First-principles data

Task: estimate the HSE06 result for Ag$_{2}$CuSbSe$_{4}$ [I-42m, no. 121] (remark: doubtful).
Answer: calculated electronic band gap 0.3 eV

Q: What does HSE06 give for Hf$_{3}$ZrCN$_{3}$ [P3m1, no. 156]?
A: The density of electronic states g(E) within roughly 0.2 eV on either side of the Fermi level is 0.200 states/eV per atom.

Q: What does HSE06 give for BaCuGa$_{2}$ [R-3m, no. 166] (remark: doubtful: it includes the strain energy of another functional's geometry)?
A: The ΔE$_{f}$ is -0.3 eV atom⁻¹.

Q: What does r2SCAN+D3(BJ) give for Hf$_{2}$SnSSe$_{5}$ [P3m1, no. 156]?
A: The crystal density is 6.625 g/cc, the mean NN distance is 2.652 Å, the a-axis lattice constant is 3.753 Å, the unit cell dimension c is 18.54 Å and the ⟨d⟩ from the Sn site to its 6 NNs is 2.691 Å.

Q: What does MACE-MPA-0 (machine-learned potential) give for D022 vanadium trialuminide [I4/mmm, no. 139] (-0.5% (110) biaxial strain)?
A: The V/N is 14 Å^3/atom.

Task: estimate the LDA result for Si$_{2}$Ge$_{3}$C [Imm2, no. 44] (-0.5% (001) biaxial strain).
Answer: density of electronic states g(E) within roughly 0.2 eV on either side of the Fermi level 0.044 states/eV per atom

Task: estimate the r2SCAN result for GeV$_{3}$C$_{3}$Sn [Amm2, no. 38] (remark: without LO-TO splitting).
Answer: highest optical phonon frequency at Γ 663 1/cm

Q: What does OFR2 give for Li$_{3}$AgCl$_{4}$ [I-42m, no. 121]?
A: The ΔE$_{f}$ is -1.6 eV atom⁻¹.

Task: estimate the PBEsol result for ScInW$_{2}$O$_{8}$ [P-3m1, no. 164].
Answer: VRH shear modulus G 17.40 GPa, Hill-averaged Young's modulus 45.15 GPa, C$_{11}$ 90.14 GPa, C$_{12}$ 44.24 GPa and C$_{13}$ 18.50 GPa

Q: What does optB88-vdW give for PtNiS4 [C2/m] (remark: without LO-TO splitting)?
A: The highest optical phonon frequency at Γ is 355 1/cm.

Task: estimate the rev-vdW-DF2 result for YHTeSe [Pm, no. 6].
Answer: V/N 27 Å^3/atom

Q: What does optB88-vdW give for CaPb2SnTe4 [P4/mmm]?
A: The ΔE$_{f}$ is -0.7 eV atom⁻¹.

Q: What does DD-r2SCANH give for B4 zinc monoxide (+1.6% equibiaxial strain in (10-10), other strain components zero)?
A: The calculated electronic band gap is 2.6 eV.
Measurements on unstrained ZnO (wurtzite, P63mc) find a band gap of 3.2 eV.

Task: estimate the PET-OMat-S (machine-learned potential) result for CrMoPd$_{8}$ [P4/m, no. 83] (remark: not the ground state).
Answer: C$_{44}$ 101.6 GPa, isotropic Poisson ratio (VRH) 0.311, longitudinal acoustic velocity (polycrystalline average) 4.836 km s⁻¹, transverse sound velocity v$_{t}$ of the polycrystalline aggregate 2.535 km s⁻¹ and Debye temperature Θ$_{D}$ from the average sound velocity 341.7 K

Task: estimate the GFN1-xTB (tight binding) result for In2Ga3As5 [Imm2].
Answer: V/N 25 Å^3/atom

Task: estimate the r2SCAN result for Al$_{3}$As$_{2}$N [Cmc2$_{1}$, no. 36] (remark: doubtful).
Answer: conduction-band effective mass 0.40 mₑ

Task: estimate the PBEsol result for silver bismuthate (AgBiO$_{3}$) [C2/m, no. 12].
Answer: V/N 15 Å^3/atom
In the lab, AgBiO3 (R-3) shows a volume of 14.81 Å³/atom (diffraction).

Task: estimate the PBEsol+D3(BJ) result for AuGaSe$_{2}$ [P-4m2, no. 115].
Answer: calculated electronic band gap 0.0 eV

Q: What does r2SCAN give for Al$_{4}$BAs$_{3}$Sb$_{2}$ [R3m, no. 160] (1 GPa)?
A: The volume change is -1.419 %.

Task: estimate the rev-vdW-DF2 result for Au$_{4}$SnGe$_{3}$As$_{4}$ [P1, no. 1] (remark: doubtful: the gap is so narrow that the bands may be crossed or inverted).
Answer: calculated electronic band gap 0.1 eV

Task: estimate the HSE06+D3(BJ) result for Al$_{2}$Ga$_{2}$TeSe$_{2}$S [Pm, no. 6] (remark: doubtful).
Answer: conduction-band effective mass 0.36 mₑ

Task: estimate the PET-OMAD-S (machine-learned potential) result for Ta3Mo5 [P-4m2].
Answer: ΔE$_{f}$ -0.1 eV atom⁻¹

Q: What does PET-OMat-S (machine-learned potential) give for V$_{2}$Ni [Fmmm, no. 69]?
A: The bulk elastic modulus is 188 GPa.

Q: What does PBEsol give for Na$_{2}$PbBr$_{4}$ [Cmmm, no. 65]?
A: The transverse sound velocity v$_{t}$ of the polycrystalline aggregate is 1.312 km s⁻¹ and the Debye temperature Θ$_{D}$ from the average sound velocity is 138.1 K.